Calculated properties

At the optPBE-vdW level, PdNb3 (Pm-3n) shows a DOS near EF (about ±0.4 eV) of 1.151 states/eV per atom.
At the hybrid DFT (HSE06) level, Ag2Ni3Co (P2/m) (remark: doubtful: the cell isn't fully relaxed) shows a cell volume per atom of 13.9 Å³ per atom.
At the DD-r²SCANH+SOC level, Sr5BaSO3Te2 (Cm) shows a calculated smallest valence-to-conduction band gap at the same k-point of 2.644 eV.
According to r²SCAN+rVV10, ZrCaP (P4/nmm) has an E_form of -1.08 eV/atom.
At the DFT (r2SCAN) level, MnP-type VS ((001) biaxial strain, ε = +1%) shows a cell volume per atom of 13.7 Å³ per atom. In experiments on unstrained VS (Pnma), the volume is 14.11 Å³/atom (diffraction).
According to DFT (r2SCAN), BiBa (P-6m2) has a ρ of 6.257 g/cc, a mean NN distance of 3.400 Å, a cell parameter a of 5.526 Å, a c lattice constant of 6.952 Å and an average Bi-site bond length (first coordination sphere) of 3.165 Å.
According to r²SCAN50, Zn2MgS3 (R3m) (constrained to the CdZn2S3 lattice) has a calculated electronic band gap of 6.22 eV.
According to PET-OMAD-S (machine-learned potential), ordered GaP0.6Sb0.4 (I-4m2) (remark: without LO-TO splitting) has a highest Γ-point phonon frequency of 339 cm^-1.
At the hybrid DFT (HSE06) level, Ni4PtPdFe2B4 (Amm2) shows a DOS near EF (about ±0.4 eV) of 0.334 states/eV per atom, a spin polarisation near the Fermi level of -24.16 % and a largest on-site spin moment of 3.236 μ_B.
At the DFT (r2SCAN) level, CaNaRb2F6 (Fm-3m) (remark: without LO-TO splitting) shows a highest Γ-point phonon frequency of 409 cm^-1.
According to hybrid DFT (HSE06), Ti4Ni3 (P6/mmm) has a DOS near EF (about ±0.2 eV) of 0.637 states/eV per atom.
At the hybrid DFT (HSE06) level, CoSi2 (I4/mcm) shows a lowest zone-centre optic mode frequency (negative when imaginary) of 199.2 cm^-1.
According to r²SCAN+rVV10, HfMnN2 (P3m1) (constrained to the ZnHfN2 lattice) has a magnetic moment per atom of 1.24 μB per atom.
According to DFT (PBEsol), TlS3Cl (R3m) (remark: doubtful) has a directionally averaged hole effective mass (harmonic mean) of 2.748 m_0.
At the WC level, MnFe2Ga (Fm-3m) (on the lattice of MnFe2Si) shows a calculated electronic band gap of 0.00 eV.
At the DFT (PBEsol) level, Zn4CaSe4Te (Imm2) shows a directionally averaged hole effective mass (harmonic mean) of 0.626 m_0.
According to MS1, ordered In0.875Al0.125Sb (R3m) (remark: doubtful: it includes the strain energy of another functional's geometry) has an E_form of -0.13 eV/atom.
At the BLYP level, MgO (Fm-3m) shows a cell volume per atom of 9.7 Å³ per atom. When it is measured, the volume is 9.34 Å³/atom (diffraction).
According to hybrid DFT (HSE06), InMn2Hf3 (Cmmm) (remark: doubtful: a missing or small moment may come from starting with too little spin, or none) has an E_form of 0.34 eV/atom.
According to DFT (PBEsol), ordered In0.2Ga0.8As (I-4m2) (remark: without LO-TO splitting) has a highest Γ-point phonon frequency of 268 cm^-1.
At the DFT-LDA level, RhNi3 (Pm-3m) shows a DOS near EF (about ±0.2 eV) of 1.795 states/eV per atom, a ⟨vF⟩ of 2.302 10⁵ m/s, a spin polarisation near the Fermi level of -42.74 % and a largest on-site spin moment of 0.657 μ_B.
According to PET-OMat-S (machine-learned potential), Pt2RhMo3 (P4/mmm) has a bulk modulus B0 of 262 GPa.
At the DFT (PBEsol) level, Sn2CaO5 (C2/c) shows an E_form of -2.00 eV/atom.
At the DFT (r2SCAN) level, CdLaAsO (P4/nmm) shows a lowest zone-centre optic mode frequency (negative when imaginary) of 49.41 cm^-1.
At the DFT (PBEsol) level, Ca3Se2Te (P-3m1) shows a cell volume per atom of 27.2 Å³ per atom.
According to hybrid DFT (HSE06), CrNb2 (I4/mcm) has an E_form of 0.61 eV/atom.
According to r²SCAN+SOC, Cu2AgAu3 (P4/mmm) has a cell volume per atom of 15.4 Å³ per atom.
At the TM level, CoYP2 (I-4m2) shows a DOS near EF (about ±0.2 eV) of 0.694 states/eV per atom and a ⟨vF⟩ of 3.347 10⁵ m/s.
According to DFT (r2SCAN), Al3GaIn4P8 (P-4m2) has a directionally averaged hole effective mass (harmonic mean) of 0.268 m_0.
At the DFT (r2SCAN) level, Ga3AlIn2P4Sb2 (Cm) shows a cell volume per atom of 24.9 Å³ per atom.
At the DFT-LDA level, RbHI2 (I4/mcm) shows an electron effective mass m* of 0.29 m_0.
According to DFT-LDA, cubic Sr2Si (Fm-3m) (+0.8% biaxial strain in the (001) plane) has a calculated electronic band gap of 0.28 eV.